Simulation summary

compound, symmetry, case, lab value, functional, remark, result
Co3NiAlSi3, Pm, -, -, r²SCAN, -, bulk elastic modulus 181 GPa
Bi3O2S3, I4/mmm, -, -, G0W0@HSE06 with spin-orbit coupling, -, signed inversion gap at the G0W0 level (negative when bands are inverted) 0.70 eV; classification margin from one-shot GW 0.70 eV; persistent inversion energy in the single-shot GW approximation 0.70 eV
Cs2LaF5, Pnma, -, -, PBE0, -, V/N 22.3 Å3/atom
NiAlSi2P4, I-42m, "double counting: fixed, bands: pbesol, kelvin: 600", -, PBEsol+DMFT at 600 K with a fixed double counting, -, relative DMFT spectral weight of the magnetic ions at the poorer gap edge (taken as 0 for no gap or a gap set by a wide band) 0.00 %
Sc3PtZn2, P-3m1, (10-11) slab, -, r²SCAN, -, γ_surf 1.42 J/m^2
LaCo4Ge6, I-42m, -, -, PBEsol+DMFT at 600 K with a fixed double counting, -, relative DMFT spectral weight of the magnetic ions at the poorer gap edge (taken as 0 for no gap or a gap set by a wide band) 0.00 %
MoMnSb2, P-3m1, -, -, r²SCAN+rVV10, -, ΔHf -0.06 eV/atom
CuVO3, R3c, -, -, r²SCAN+U, -, ΔHf -1.73 eV/atom
Ac4Fe4NiGe7, Cm, -, -, r²SCAN, the magnetic order is undecided, max. atomic moment 2.83 μ_B; volume magnetization μ0M 0.36 T; absolute DOS spin polarization at EF 7 %; energy change from FM to the most stable non-FM ordering 1 meV per magnetic atom
Ba2Y2S5, C2/m, -, -, r²SCAN, -, magnetic moment 0.00 μ_B/atom
Sr2CrRuO6, R-3, -, -, r²SCANh, -, energy gap at the r²SCANh level 1.65 eV; minimum direct gap minus fundamental gap from r2SCANh 0.15 eV
CO2, C2, -, "CO2 (Pa-3): volume = 14.82 Å³/atom (150 K, diffraction)", optB86b-vdW, -, V/N 10.1 Å3/atom